Compound  Space group  System  Method  Remark  Result  experiment
RuTiSi  P-62m  -  mBEEF  -  volume per atom 14.0 Å3/atom  RuTiSi (Ima2): volume = 14.16 Å³/atom (diffraction)
PtMn5  C2/m  -  PET-OMat-S (machine-learned potential)  -  volume per atom 12.8 Å3/atom  -
RbNaPb2P2  P3m1  -  r2SCAN+SOC  -  volume per atom 30.0 Å3/atom  -
Ga2TeSe  P-6m2  ordered P-6m2 structure with 0% unlike-atom pairs  HSE06+D3  -  theoretical band gap 1.22 eV  GaTe0.5Se0.5 (alloy, monoclinic, C2/m): band gap = 1.8 eV (nanostructure, photoluminescence)
HgCa3O  Pm-3m  -  LDA  -  volume per atom 21.2 Å3/atom  -
Sn2Co4Mo3  P-3m1  -  PBEsol  -  net magnetization 0.64 Bohr magnetons per atom  -
Ni2UGe2  I4/mmm  -  PBEsol  not the ground state  density ρ 10.81 g/cm3; average nearest-neighbour interatomic distance 2.476 angstrom; a 3.996 angstrom; c-axis lattice parameter 9.634 angstrom; average nearest-neighbor distance at the 4-coordinate Ni site 2.327 angstrom  a = 4.095, c = 9.478 Å (ThCr2Si2 type)
Ga6AuCa  P4/mmm  at a pressure of 5 GPa  LDA (VWN)  -  DOS near E_F (about ±0.2 eV) 0.246 states/eV per atom  -
ScTa5  C2/m  -  MACE-MPA-0 (machine-learned potential)  -  volume per atom 18.8 Å3/atom  -
TiAg2K2Se4  C222  -  SevenNet-l3i5+D3(BJ) (machine-learned potential)  -  isotropic shear modulus μ (Hill approximation) 8.24 GPa; Hill-averaged Young's modulus 22.36 GPa; Poisson's ratio (Hill) 0.357; polycrystalline longitudinal sound velocity 2.847 km/s; polycrystalline shear wave velocity 1.341 km/s; θ_D from the mean sound velocity 150.7 K  -
TeSe2  R-3m  -  PBE0-1/3  -  theoretical lowest direct band-gap energy E_dir 1.112 eV  -
GaAg7  Pmmm  -  HSE06  -  DOS near E_F (about ±0.2 eV) 0.234 states/eV per atom  -
LiNbO3-type ZnTiO3  R3c  -  rigid-ion Morse (force field)  -  elastic modulus C44 95.38 GPa; Poisson's ratio (Hill) 0.279; polycrystalline longitudinal sound velocity 8.051 km/s; polycrystalline shear wave velocity 4.461 km/s; θ_D from the mean sound velocity 684.1 K  -
As2SO2  C2  under biaxial strain of +1.5% in the (001) plane  HSE12  -  theoretical lowest direct band-gap energy E_dir 4.359 eV  -
VNbO5  Cc  uniaxial [010] strain of +3%  LAK  -  orientationally averaged effective hole mass (harmonic average) 2.290 m_e  -
alpha-arsenic(III) telluride  -  uniaxial [001] strain of +3%  HSEsol  -  theoretical lowest direct band-gap energy E_dir 0.856 eV  unstrained As2Te3 (C2/m): band gap = 1.0 eV (298 K)
TaV8  I4/mmm  -  PBEsol  -  DOS near E_F (about ±0.2 eV) 1.629 states/eV per atom  -
Ni3Ir8  C2/m  uniaxial [001] strain of -0.75%  r2SCAN  -  DOS near E_F (about ±0.4 eV) 1.147 states/eV per atom; E(ε) − E(0) 0.813 meV atom⁻¹; tension-positive uniaxial stress -2.484 GPa  -
LaSnO  P4/nmm  -  PBEsol  -  volume per atom 22.6 Å3/atom  -
FeIr3Ga2  P4/mmm  -  PBEsol  -  volume per atom 13.5 Å3/atom  -
CaRb2Se2O8  R-3m  under biaxial strain of -0.75% in the (0001) plane  vdW-DF-C09  -  conduction-band effective mass 0.49 m_e  -
CdMgTe2  Cm  ordered Cm structure with 54% unlike-atom pairs  MN15  -  theoretical band gap 3.16 eV  -
AlGaIn2Sb2As2  Cm  uniaxial [001] strain of +0.8%  r2SCAN  -  a 14.34 angstrom; lattice parameter b 4.318 angstrom; c-axis lattice parameter 7.552 angstrom; density ρ 5.191 g/cm3; average nearest-neighbour interatomic distance 2.568 angstrom; d_min(Al–first shell) 2.455 angstrom  -
Zn3Mg4O7  R-3m  under biaxial strain of -3% in the (0001) plane  MACE-MPA-0+D3(BJ) (machine-learned potential)  -  E(ε) − E(0) 19.94 meV atom⁻¹; avg. in-plane stress (+ = tension) -11.46 GPa  -